Experimentally, NaNO2 (Imm2) has an optical gap of 3.22 eV (77 K, optical absorption onset). HSE06+D3 predicts that ferroelectric sodium nitrite has a theoretical band gap of 4.46 eV.
vdW-DF2 predicts that Ba4Ga4SnSe12 (P-421c) has a formation enthalpy of -1.22 eV/atom.
When MgWO4 (P2/c) is measured, the volume is 10.98 Å³/atom (diffraction). r²SCANh gives wolframite-type magnesium wolframate (P2/c) a volume per atom of 10.8 Å^3/atom.
When K2Ca(CO3)2 (R-3m) is measured, the bulk modulus is 46.9 GPa (single crystal, 295 K, single-crystal and powder synchrotron XRD in a diamond anvil cell). vdW-DF2 gives K₂Ca(CO₃)₂ (R3̄m) an incompressibility of 51 GPa.
As measured, Y3Fe5O12 (Ia-3d) has a longitudinal speed of sound of 7.193 km/s (garnet, 293 K, Hill average of single-crystal elastic constants, ultrasonic pulse), a transverse speed of sound of 3.886 km/s (garnet, cubic, 293 K, Hill average of single-crystal constants, ultrasonic pulse) and a Debye temperature of 472 K (garnet, powder, Fe at tetrahedral 24d site, from recoil-free fraction, Mössbauer absorption area). RPBE predicts that yttrium iron garnet (Y₃Fe₅O₁₂) has a longitudinal sound velocity of 6.60 km/s, a shear wave velocity of 3.54 km/s and a Debye temp. of 509 K.
OFR2 gives Ni31Si12 (P321) a spin moment of nickel of 0.00 μB.
In the lab, VSi2 (P6422) shows a = 4.562 Å (hexagonal). vdW-DF3-opt2 gives C40 vanadium disilicide a lattice parameter along the a axis of 4.554 Å and a lattice parameter c of 6.351 Å.
HSE06+D3 gives rhodochrosite (MnCO3) (R-3c) (remark: D3 may have made this false) a theoretical band gap of 5.38 eV.
PBE0 gives argyrodite-type Ag₇AsS₆ a theoretical band gap of 2.26 eV.
optB86b-vdW gives CrF3 (R-3c) a volume per atom of 11.5 Å^3/atom.
Experiment gives CdSiP2 (I-42d) a = 5.678, c = 10.423 Å (tetragonal). optB86b-vdW gives cadmium silicon diphosphide chalcopyrite a lattice parameter along the a axis of 5.689 Å and a lattice parameter c of 10.527 Å.
Measurements on Sn4As3 (R3m) find a highest zone-centre phonon of 178 cm⁻¹ (single crystal, polarized Raman). vdW-DF3-opt2 predicts that Sn4As3 (R-3m) (remark: without LO-TO splitting) has a highest phonon wavenumber at q = 0 (without LO–TO splitting) of 164 cm^-1.
In the lab, Ca3Al2Si3O12 (Ia-3d) shows a shear modulus of 106 GPa (cubic garnet, ceramic, 300 K, Brillouin spectroscopy), a Poisson's ratio of 0.237 (grossular garnet, 300 K, isotropic average from elastic moduli), a C11 of 322 GPa (295 K, Brillouin scattering) and a C12 of 91.2 GPa (grossular, garnet, single crystal, 298 K, 99 mol% grossular). vdW-DF3-opt2 predicts that Ca3Al2Si3O12 (Ia-3d) has an aggregate shear modulus of 103 GPa, an isotropic modulus of elasticity E of 255 GPa, an isotropic Poisson ratio ν of 0.240, a c11 of 310 GPa, a c12 of 89.6 GPa and a c13 of 89.6 GPa.
In experiments on LiB3O5 (Pna21), the band gap is 7.75 eV (298 K, direct). CAM-B3LYP gives LBO (LiB3O5) (Pna21) (on the r2SCAN structure) a theoretical band gap of 11.61 eV.
Measurements on Pb7Bi4Se13 (C2/m) find a band gap of 0.29 eV (monoclinic). HSEsol gives Pb₇Bi₄Se₁₃ (C2/m) a theoretical band gap of 0.85 eV.
rVV10 predicts that chalcopyrite copper aluminum selenide has a formation enthalpy of -0.61 eV/atom.
MS2 gives CsGeB₃O₇ (Pna2₁) a formation enthalpy of -2.30 eV/atom.
BLYP predicts that PbFeO(BO3) (Pnma) has an aggregate shear modulus of 22.9 GPa, an isotropic modulus of elasticity E of 57.8 GPa, an isotropic Poisson ratio ν of 0.264, a c11 of 30.8 GPa, a c12 of 27.0 GPa and a c13 of 41.8 GPa.
r²SCAN gives BaCuTeF (P4/nmm) a volume per atom of 23.0 Å^3/atom.
When ZnMoO4 (P-1) is measured, the optical gap is 3.96 eV (roughly, as the cut-off of a 2 mm thickness, at an unstated temperature, by optical transmission, on a single crystal). HSEsol predicts that alpha-zinc molybdenum oxide has a theoretical band gap of 5.24 eV.
In the lab, YbTe (Fm-3m) shows a zone-centre TO phonon of 98 cm⁻¹ (IR). HSE06 predicts that NaCl-type ytterbium(II) telluride (remark: without LO-TO splitting) has a highest phonon wavenumber at q = 0 (without LO–TO splitting) of 103 cm^-1.
In experiments on RbPSe6 (Pca21), the volume is 28.92 Å³/atom (293 K, diffraction). r²SCAN+D3 gives RbPSe₆ (Pca2₁) a volume per atom of 28.9 Å^3/atom.
When B6P (R-3m) is measured, the Debye temperature is 1160 K (boron carbide type, from elastic constants, sound velocities). r²SCAN predicts that B₆P (boron subphosphide) (R3̄m) has a shear wave velocity of 8.85 km/s and a Debye temp. of 1402 K.
Measurements on HfO2 (P21/c) find a band gap of 5.7 eV (monoclinic). G0W0@r²SCAN, plus r²SCAN's shift by spin-orbit coupling predicts that monoclinic HfO2 (P21/c) (on the r2SCAN structure) has a theoretical band gap of 6.19 eV.